Calculated properties

Measurements on PbSe0.5Te0.5 (alloy, Fm-3m) find a band gap of 0.3 eV (300 K, optical gap).
Q: What does HISS give for monoclinic Pb2SeTe (C2/m, No. 12)?
A: The computed VBM–CBM gap is 1.09 eV.

Q: What does r2SCAN+D4 give for the neutral In vacancy in tetragonal InZnAu4Sr (I-4m2, No. 119) (28-atom cell, chemical potentials of the pure elements)?
A: The energy of formation is 1.06 eV.

Q: What does DFT-PBEsol give for a (11-20)-oriented surface of trigonal Ru2SrO6 (P-31m, No. 162) (7.9 Å thick film)?
A: The surface formation energy is 0.92 J/m^2.

Q: What does PBEsol+DMFT give for substitutional S on the N site in trigonal NbTaN2 (P-3m1, No. 164) (25% S doping)?
A: The maximum dynamically screened moment of a d shell in the paramagnetic state is 0.101 μ_B and the max. instantaneous d moment is 1.641 μ_B.

Task: estimate the AM05 result for a (0 0 1)-oriented surface of monoclinic wolframite-type copper tungstate (7.5 Å thick film) (remark: not the ground state; doubtful).
Answer: work function φ 7.35 eV

Q: What does DFT-HSE06 give for a (1 0 1)-oriented surface of tetragonal TiMg (P4/nmm, No. 129) (16.4 Å thick film)?
A: The density of electronic states g(E) within roughly 0.2 eV on either side of the Fermi level is 0.369 states/eV per atom.

Q: What does r2SCAN+D3(BJ)-ATM give for a (1 1 0)-oriented surface of tetragonal AgZr2Hf (P4/mmm, No. 123) (11.1 Å thick film) (remark: doubtful)?
A: The density of electronic states g(E) within roughly 0.2 eV on either side of the Fermi level is 1.177 states/eV per atom.

Task: estimate the r2SCAN+D3(BJ)-ATM result for a (1 0 0)-oriented surface of tetragonal NbTi2CN2 (I4mm, No. 107) (4.6 Å thick film).
Answer: work function φ 3.48 eV

Q: What does rev-vdW-DF2 give for a neutral Ti vacancy (next to 2 C and 4 N) in HfTi3C2N2 (Pmmm) (32-atom cell)?
A: The density of electronic states g(E) within roughly 0.4 eV on either side of the Fermi level is 0.251 states/eV per atom.

Task: estimate the DFT (LDA) result for the (100) surface of HfGaAl (P4/nmm) (5.8 Å film).
Answer: surface formation energy 1.95 J/m^2

Q: What does DFT-HSE06 give for Ga substituting for Sn in Be2Sn2P3As (C2) (1 in 8)?
A: The computed width of the largest electronic gap close to EF is 1.392 eV and the computed HOMO-LUMO energy gap ΔEHL is 0.000 eV.

Task: estimate the r2SCAN0 result for a neutral S vacancy (site 5 of 6) in Hg2Zn5S6Te (R3m) (42-atom cell).
Answer: computed width of the largest electronic gap close to EF 1.389 eV and computed HOMO-LUMO energy gap ΔEHL 1.389 eV